DFT results

Co7Ga in Fm-3m by DFT (r2SCAN) -> mean atomic volume 11.2 A^3/atom
LiSr6La2V3O16 in P-1 by r2SCAN+U -> mean atomic volume 13.2 A^3/atom
ZnInGaO4 in P2/m by DFT (r2SCAN) -> mean atomic volume 12.0 A^3/atom
Ca6La6NiGe11 in P2_1/m by DFT (r2SCAN) -> mean atomic volume 25.7 A^3/atom
Ba3WO6 in P21/c by r2SCANh -> mean atomic volume 16.9 A^3/atom
Sc2CO in Fd-3m by DFT (r2SCAN) -> mean atomic volume 12.0 A^3/atom
CsRbCa2HfNb2O10 in Pmc2_1 by DFT (r2SCAN) -> mean atomic volume 14.7 A^3/atom
PdPt5 in P-3m1 by DFT (r2SCAN) -> mean atomic volume 15.2 A^3/atom
Pd5Be4P in Amm2 by DFT (r2SCAN) -> mean atomic volume 12.2 A^3/atom
Ba2PbHf2O7 in P4/nmm by DFT (r2SCAN) -> mean atomic volume 15.5 A^3/atom
BaAl2O4 in P-31m by r2SCANh -> mean atomic volume 14.4 A^3/atom; vs measured: BaAl2O4 (P6322): volume 14.82 Å³/atom (diffraction)
RbSr2GdSn12O16 in P3 by r2SCANh -> mean atomic volume 18.8 A^3/atom
Sc5Te6 in C2/m by r2SCAN+rVV10 -> mean atomic volume 26.9 A^3/atom
Ti2Cr2AlC3 in P63/mmc by DFT (r2SCAN) -> mean atomic volume 11.0 A^3/atom
LuWN3 in Pbcn by DFT (r2SCAN) -> mean atomic volume 15.0 A^3/atom
Y5O4 in P63/mmc by DFT (r2SCAN) -> mean atomic volume 20.6 A^3/atom
Fe2GeO5 in Pnma by DFT (PBEsol) -> mean atomic volume 12.2 A^3/atom
Zr6Fe6Si2P4H in Amm2, spin-restricted by DFT (r2SCAN) -> mean atomic volume 13.4 A^3/atom
Nb2WMo2O14 in C2/c by r2SCAN+rVV10 -> mean atomic volume 14.2 A^3/atom
MgZn3Te4 in I-42m by DFT (r2SCAN) -> mean atomic volume 29.8 A^3/atom
Co2Ni4Pt3 in C2/m by DFT (r2SCAN) -> mean atomic volume 12.4 A^3/atom
In3Se2 in R-3m by r2SCAN+rVV10 -> mean atomic volume 26.4 A^3/atom
Sm2CdPdO6 in P2_1/c by DFT (r2SCAN) -> mean atomic volume 12.9 A^3/atom
HoAgTi2O6 in Pm by DFT (r2SCAN) -> mean atomic volume 11.2 A^3/atom